Simulation summary

Cu2ZnSnS4 (I-4)
functional: vdW-DF-cx
mean atomic volume: 20.1 Å³ per atom
experimental value: volume 20.02 Å³/atom (293 K, diffraction)

orthorhombic Pb2SiS4 (Ama2)
functional: hybrid DFT (HSE06)
E_form: -0.66 eV atom⁻¹

trigonal HfSi2C3 (P3m1)
functional: MACE-MPA-0 (machine-learned potential)
E_form: 0.00 eV atom⁻¹

tetragonal Rb2HgSiSe4 (I-42m), at the lattice parameters of K2HgSiSe4
functional: hybrid DFT (HSE06)
remark: without LO-TO splitting
highest-frequency Γ mode without LO–TO splitting: 415 1/cm

trigonal Nb2CuCS2 (P3m1), (11-20) plane strained biaxially by -1.5%
functional: DFT (r2SCAN)
mean atomic volume: 14.4 Å³ per atom

hexagonal Ru6Ge2Si (P-6)
functional: DFT-PBEsol
lowest Γ-point phonon frequency excluding acoustic modes (imaginary reported as negative): 79.32 1/cm

CsNCO (R3m)
functional: vdW-DF2
lowest Γ-point phonon frequency excluding acoustic modes (imaginary reported as negative): 106.3 1/cm

rhombohedral vanadium oxide VO (R-3m)
functional: DFT (r2SCAN)
mean atomic volume: 8.7 Å³ per atom
experimental value: VO (Fm-3m): volume 8.57 Å³/atom (diffraction)

cubic nickel zirconium fluoride NiZrF6 (Fm-3m)
functional: BLYP+U+SOC
net magnetization: 0.25 Bohr magnetons per atom

orthorhombic Ba2GeO4 (Ama2)
functional: DFT (r2SCAN)
remark: doubtful: the result may have an error that comes from the set-up or the analysis
mean distance between the Ba site and its first-shell neighbors: 2.661 angstrom

monoclinic Zn2Sn2Se3Te (Cm)
functional: DFT (r2SCAN)
theoretical electronic band gap: 1.08 eV

hexagonal intermetallic Ti2In (P63/mmc)
functional: hybrid DFT (HSE06)
remark: without LO-TO splitting
highest-frequency Γ mode without LO–TO splitting: 282 1/cm

rhombohedral potassium iridium selenide KIrSe2 (R-3m)
functional: hybrid DFT (HSE06)
mean atomic volume: 22.9 Å³ per atom

tetragonal Sb2Al3As5 (I-4m2), pressurized to 3 GPa
functional: hybrid DFT (HSE06)
N(E) within ~0.2 eV of EF: 0.129 states/eV per atom

trigonal cadmium mercury zinc telluride CdHg2ZnTe4 (P3m1)
functional: DFT-PBEsol
lowest Γ-point phonon frequency excluding acoustic modes (imaginary reported as negative): 18.57 1/cm

rhombohedral InGa3BSb5 (R3m)
functional: hybrid DFT (HSE06)
mean atomic volume: 27.8 Å³ per atom

monoclinic Rb2LaBiTe2S2 (P2/m)
functional: PET-OMAD-S (machine-learned potential)
E_form: -1.10 eV atom⁻¹

tetragonal Li2CdSiTe4 (I-42m)
functional: DFT (LDA)
bulk modulus B: 35 GPa

monoclinic lead magnesium selenide PbMg5Se6 (C2/m)
functional: hybrid DFT (HSE06)
mean atomic volume: 22.0 Å³ per atom

orthorhombic Zn2GeO4 (Pbam)
functional: optB86b-vdW
remark: doubtful: it includes the strain energy of another functional's geometry
E_form: -1.65 eV atom⁻¹

monoclinic Cs2KRbAg2P2 (Pm)
functional: SevenNet-l3i5 (machine-learned potential)
bulk modulus B: 14 GPa

trigonal barium cadmium copper phosphide BaCdCu2P2 (P-3m1)
functional: PET-OMat-S (machine-learned potential)
G_VRH: 22.76 GPa
isotropic Young's modulus in the Voigt–Reuss–Hill (VRH) scheme: 61.55 GPa
elastic stiffness coefficient c11: 142.9 GPa
elastic stiffness coefficient c12: 49.48 GPa
elastic stiffness coefficient c13: 43.51 GPa
elastic stiffness coefficient c33: 86.46 GPa

monoclinic intermetallic Au4MnCu (P2/m)
functional: HISS
remark: doubtful: the cell and its end members may not have kept one structure
enthalpy of mixing ΔH_mix from the I4/mmm end members Au2Cu and Au2Mn: 17.10 meV per atom

rhombohedral scandium indium aluminum nitride ScIn3AlN5 (R3m), +3% strain along the [1-100] axis, no transverse cell relaxation
functional: hybrid DFT (HSE06)
remark: without LO-TO splitting
highest-frequency Γ mode without LO–TO splitting: 736 1/cm